First-principles data

LaPd3B (lanthanum palladium boride) (Pm-3m, cubic); LDA (VWN); computed band gap Eg: 0.00 eV
NaCuCdS2 (sodium copper cadmium sulfide) (P3m1, trigonal), under 4.5 GPa; LDA (remark: doubtful: the gap is so narrow that the bands may be inverted); hole effective mass (harmonic mean over directions): 0.200 m_0
Sn2Pb2S3Te (Pmm2, orthorhombic), -3.6% [100] uniaxial strain, lateral dimensions fixed; PET-OMat-S (machine-learned potential); strain energy: 8.081 meV/atom; applied uniaxial stress (σ > 0 for tension): -2.609 GPa
carbon dioxide (CO2) (Pnma, orthorhombic), under 3 GPa; rVV10; average volume per atom: 11.9 Å^3/atom [experiment: CO2 (Pa-3) at ambient pressure: volume 14.82 Å³/atom (150 K, diffraction)]
Al2PAs (R3m, rhombohedral), (10-10) biaxial strain, ε = -2.4%; r²SCAN; strain energy: 13.87 meV/atom; mean biaxial stress (tension positive): -4.333 GPa
WCr2PtC (tungsten chromium platinum carbide) (P4/mmm, tetragonal); AM05; magnetization M: 0.00 Bohr magnetons per atom
Hg2CdS2Se (R3m, rhombohedral), (0001) biaxial strain, ε = -0.75%; PET-OMAD-S (machine-learned potential); strain energy: 0.802 meV/atom; mean biaxial stress (tension positive): -0.654 GPa
intermetallic Mg4Pt2PdCu (R-3m, rhombohedral); PET-OMat-S (machine-learned potential); E_f: -0.66 eV per atom